We ran HSE on K<sub>3</sub>Fe<sub>2</sub>H<sub>9</sub> in P6<sub>3</sub>/mmc, #194 and found that its computed minimum direct band gap is 2.96 eV.

In the lab, Li2IrO3 (C2/m) shows a band gap of 0.34 eV (optical conductivity onset). When α-Li2IrO3 in C2/m is calculated with MS2, the computed minimum direct band gap is 0.59 eV.

When TaMnRuGe in F-43m is calculated with GW (G0W0 from HSE06), the computed minimum direct band gap is 0.73 eV.

When stannite CuZn2GaSe4 in I-42m is calculated with GW (G0W0 from r2SCAN), the computed minimum direct band gap is 1.94 eV, the computed E<sub>gap</sub> with SO coupling is 1.90 eV and the computed spin-orbit-corrected direct band-gap energy is 1.90 eV.

In experiments on AgGaSe2 (I-42d), the band gap is 1.83 eV (chalcopyrite, 300 K). When chalcopyrite AgGaSe2 in I-42d (on the r2SCAN structure) is calculated with evGW0, the computed minimum direct band gap is 1.81 eV.

When C<sub>8</sub>H<sub>10</sub>FeO<sub>4</sub> in P-1, #2 is calculated with HSE, the computed minimum direct band gap is 3.02 eV.

When monoclinic copper monoxide in C2/c, #15 is calculated with B3LYP, the computed minimum direct band gap is 2.78 eV.

We ran r2SCAN+rVV10 on ThIBr in P2<sub>1</sub>/m, #11 and found that its computed minimum direct band gap is 0.46 eV.

We ran GW (G0W0 from r2SCAN) on AgCuGa<sub>2</sub>Se<sub>4</sub> in I-4, #82 and found that its computed minimum direct band gap is 1.35 eV, its computed E<sub>gap</sub> with SO coupling is 1.33 eV and its computed spin-orbit-corrected direct band-gap energy is 1.33 eV.

When CsVO<sub>3</sub> (cesium vanadium trioxide) in Pbcm, #57 (on the r2SCAN structure) is calculated with G0W0 from r2SCAN, the computed minimum direct band gap is 5.48 eV.

We ran GW (G0W0 from r2SCAN) on Cu<sub>2</sub>CdSiSe<sub>4</sub> in Pmn2<sub>1</sub>, #31 and found that its computed minimum direct band gap is 1.61 eV, its computed E<sub>gap</sub> with SO coupling is 1.59 eV and its computed spin-orbit-corrected direct band-gap energy is 1.59 eV.

We ran HSE on Ca<sub>5</sub>Cu<sub>6</sub>O<sub>12</sub> in P2/c, #13 and found that its computed minimum direct band gap is 1.26 eV.